Simulation summary

Task: estimate the GGA-PBE result for the neutral V(Sb) defect in In2SbAs [#115] (biaxially strained by +2% in the (001) plane, cell of 32 atoms).
Answer: mean outward relaxation of the nearest neighbours around the defect -0.037 Å and largest displacement of a host atom 0.657 Å

Task: estimate the revPBE+D3(BJ) result for CaHgAs [#189] (remark: doubtful: it includes the strain energy of another functional's geometry).
Answer: enthalpy of formation -0.7 eV per atom

Q: What does LAK give for NiPdMn2 [#139] (remark: not the ground state)?
A: The magnetization M is 2.3 μB per atom.

Q: What does AM05 give for a neutral Si-on-C antisite in Si2CGe [R3m] (28-atom cell)?
A: The DOS near EF (about ±0.4 eV) is 0.263 states/eV per atom.

Q: What does PET-OMat-S (machine-learned potential) give for the Ag(Au) defect in CaAu2Cd [#225] (on 1 of 16 sublattice sites)?
A: The energy of substitution is 0.6 eV.

Q: What does GGA-PBEsol give for Zn6Te3S2Se [#115]?
A: The me* is 0.11 m_0.

Q: What does rev-vdW-DF2 give for HfTaCN [#160]?
A: The DOS near EF (about ±0.2 eV) is 0.288 states/eV per atom and the avg. Fermi velocity vF is 7.885 10⁵ m/s.

Task: estimate the GGA-PBE result for the ZnSiSb2(11-20) surface [#160] (slab thickness = 8.6 Å) (remark: doubtful: the gap is so narrow that the bands may be crossed or inverted).
Answer: calculated bandgap energy 0.0 eV

Q: What does r2SCAN+SOC give for LaThRu6B4 [P6/mmm]?
A: The cell volume per atom is 14 Å³ per atom.

Q: What does DFT-LDA give for the MgZnSe2(11-20) surface [#156] (slab thickness = 8.2 Å) (remark: doubtful: it includes the strain energy of another functional's geometry)?
A: The E_surf is 0.5 J m⁻².

Task: estimate the GGA-PBE result for Pt2GeSi [#11].
Answer: enthalpy of formation -0.6 eV per atom

Q: What does mBJ give for ScSiGeNbO8 [#119] (remark: doubtful)?
A: The me* is 3.97 m_0.

Task: estimate the PBE+D3(BJ) result for a sheet of Ga2SeS [R3m] (1 layer).
Answer: cleavage energy Ecl 0.3 J m⁻²

Task: estimate the rev-vdW-DF2 result for Mo2Te3S [Cm].
Answer: cell volume per atom 24 Å³ per atom

Experimentally, bulk SnS (orthorhombic, Pnma) has a band gap of 1.08 eV.
Q: What does HSE06 hybrid DFT give for the alpha-tin monosulfide(010) surface (slab thickness = 8.0 Å)?
A: The calculated bandgap energy is 1.6 eV.

Task: estimate the RPBE result for the K4ZnAs2(11-20) surface [#166] (slab thickness = 14.2 Å).
Answer: calculated bandgap energy 0.5 eV

Q: What does DFT-LDA give for a two-dimensional (2D) nanosheet of HfPtSSe3 [#8] (layer count 4) (remark: doubtful)?
A: The EA is 5.1 eV.

Task: estimate the DFT-LDA result for Mg4SnPbO8 [F-43m].
Answer: compression modulus 152 GPa

Task: estimate the GGA-PBEsol result for the CoCuAl(110) surface [#216] (slab thickness = 3.9 Å).
Answer: E_surf 1.4 J m⁻²

Q: What does HSE03 give for the (010) surface of Al2InGa3Sb6 [Cm] (19.7 Å film)?
A: The EA is 3.9 eV.

Q: What does GGA-PBEsol give for the AlGaN2(100) surface [#115] (slab thickness = 7.9 Å)?
A: The ionization energy is 5.6 eV.

Experiment gives Ti3InN (Pm-3m) a = 4.19 Å (powder) and a density of 6.15 g/cm³ (cubic, X-ray density).
Task: estimate the GGA-PBE result for Ti3InN [Pm-3m].
Answer: unit-cell edge length a 4.201 Å, theoretical density 6.102 g cm⁻³, average nearest-neighbor distance 2.274 Å and average distance from In to its 12 nearest neighbors 2.970 Å

Q: What does optB88-vdW give for the P(Te) defect (site 2 of 4) in a sheet of WMoTe4 (6.25% P-doped) (remark: doubtful)?
A: The E_vac − EF is 4.6 eV.

Experimentally, InBi (P4/nmm) has a volume of 29.88 Å³/atom (diffraction).
Q: What does DFT-LDA give for indium bismuthide [#216]?
A: The cell volume per atom is 37 Å³ per atom.